DFT results

Rb₂CaNpO₆ [Fm-3m] by DFT (r2SCAN) => reflectance (450 nm) 27 %, reflectance (550 nm) 17 %, reflectance (633 nm) 12 %, reflectance (650 nm) 12 %
YPdPtAl [P6₃mc] by DFT (r2SCAN) => mean Bader charge (Y) 1.80 e, mean Bader charge (Pd) -1.29 e, mean Bader charge (Pt) -2.21 e, mean Bader charge (Al) 1.70 e
NiPa2O6 [Pnnm] by r2SCAN+U => electron effective mass 41.00 electron masses
Sr₄Pd₅PtP₆ [Immm] by DFT (r2SCAN) => formation energy -1.01 eV per atom
KHSeO₃ [P-1] by DFT (r2SCAN) => electron effective mass 1.60 electron masses
SrVOSe2 [C2/m] by DFT (r2SCAN) => states at the Fermi level 0.28 per eV per atom
GaCrRuO₆ [P4₂nm] by r2SCAN+U => gap slope with pressure 7.7 meV/GPa, calculated gap slope with log volume -1.83 eV, calculated least direct gap slope with log volume -2.23 eV, log moment slope with log volume 0.42, hydrostatic bulk modulus 237 GPa
Tl₄Mo₅O₁₇ [P-1] by DFT (r2SCAN) => volume 16.4 Å³ per atom; vs lab value: volume 16.20 Å³/atom (diffraction)